DFT results

At the DFT-HSE06 level, the (10-10) surface of MnGe (space group P6/mmm) (7.2 Å film) shows a density of states within about 0.2 eV of the Fermi level of 0.439 states/eV per atom, a spin polarisation near the Fermi level of -7.36 % and a largest spin moment on one atom of 3.608 μB. According to GAM, HgIn2PbCl4 (space group C2/m, No. 12) (remark: doubtful: it includes the strain energy of another functional's geometry) has a formation energy of -0.91 eV per atom. At the MS-B86bl level, a neutral vanadium antisite on the Al site (14-fold site) in V2Al3 (space group C2/m, No. 12) (simulation box of 30 atoms) shows a density of states within about 0.4 eV of the Fermi level of 0.566 states/eV per atom. According to DFT-PBEsol, the (100) facet of PrCu9Cd2 (space group P4/mbm, No. 127) (4.2 Å slab) has a mean distance to the nearest neighbour of 2.504 Å, a distance between the film's outermost nuclei of 2.773 Å and a shortest distance between two atoms of 2.384 Å. According to MACE-MPA-0 (machine-learned potential), CoPt4Cu7 (space group P2/m, No. 10) has a volume of 13.3 Å³ per atom. At the SOGGA11 level, Mg2FeGa3 (space group P63/mmc) shows a density of states within about 0.4 eV of the Fermi level of 0.642 states/eV per atom, a spin polarisation near the Fermi level of -19.34 % and a largest spin moment on one atom of 0.936 μB. At the DFT-r2SCAN level, a Ta_{Hf} center (site 2 of 2) in Hf3Pd4Bi2Sb2 (space group Fmm2, No. 42) (substitution level 1/9) shows a substitution energy of 2.36 eV. At the DFT-PBEsol level, MoCo2Al (space group P4/mmm) shows a density of states within about 0.4 eV of the Fermi level of 0.609 states/eV per atom. According to DFT-HSE06, Cs2Y2S3Te (space group P3m1, No. 156) has a calculated band gap of 1.71 eV. At the DFT-r2SCAN level, an Ag_{Ni} center (next to 4 Fe, 4 Ni and 4 Zn) in FeNi4Zn3 (space group P4/mmm, No. 123) (doped with 6.25% silver) shows a lattice constant a of 2.651 Å, a lattice constant c of 13.37 Å, a mean distance from the doped site to its 12 nearest neighbours of 2.626 Å and a change in volume per atom of 1.641 %. At the DFT-PBEsol level, ordered NbW0.5Mo0.5 (space group P4/mmm, No. 123) shows a volume of 16.4 Å³ per atom. According to DFT-PBEsol, Mg7InSn2 (space group I4/mmm, No. 139) has a density of states within about 0.4 eV of the Fermi level of 0.279 states/eV per atom. At the DFT-PBEsol level, a Re_{Y} center in 2H-YCuO2 (space group P63/mmc, No. 194) (substitution level 1/8) shows a net spin moment of the cell of 2 μB. At the SCAN level, SrRhO6At (space group P312, No. 149) (remark: doubtful: it includes the strain energy of another functional's geometry) shows a formation energy of -1.36 eV per atom. According to DFT-r2SCAN, Ta substituting for In in L12 Pt3In (space group Pm-3m) (1 in 8) has a lattice constant a of 4.008 Å, a mean distance from the doped site to its 12 nearest neighbours of 2.778 Å and a change in volume per atom of -0.495 %. According to rev-vdW-DF2, Ta2S (space group P4/nmm, No. 129) has a volume of 16.9 Å³ per atom. As measured, Ta2S (Pbcm) has a volume of 17.35 Å³/atom (diffraction). At the r2SCAN+D3(BJ)-ATM level, a Cl_{O} center in Na2LaO6I (space group R-3, No. 148) (substitution level 1/18) shows a calculated gap between filled and empty levels of 0.761 eV. According to DFT-r2SCAN, a (100) film of Ta2NbAl2 (about 14 Å thick (on the ordered crystal's own axes), with Ga for the outermost Al) has a density of states within about 0.2 eV of the Fermi level of 0.569 states/eV per atom. According to DFT-PBEsol, MnCo4Pd (space group P2/m, No. 10) has a shortest distance between two atoms of 2.382 Å. At the DFT-r2SCAN level, a P_{O} center (2-fold site) in GdSeO3Cl (space group Pnma, No. 62) (substitution level 1/12) shows a substitution energy of 5.03 eV. At the DFT-HSE06 level, the (100) facet of ScTaCo2Bi2 (space group Pmn21, No. 31) (8.6 Å slab) shows an electron affinity of 3.69 eV. According to DFT-r2SCAN, the (10-11) facet of W6Ag (space group R-3, No. 148) (7.8 Å slab) has a surface energy of 3.28 J/m². At the DFT-HSE06 level, the (110) facet of V5Mo4Rh (space group P4/mmm, No. 123) (4.3 Å slab) shows a density of states within about 0.2 eV of the Fermi level of 0.799 states/eV per atom. According to DFT (LDA), the (110) facet of ordered LiBr0.5I0.5 (space group I-42d, No. 122) (4.3 Å slab) has an ionization energy of 7.09 eV.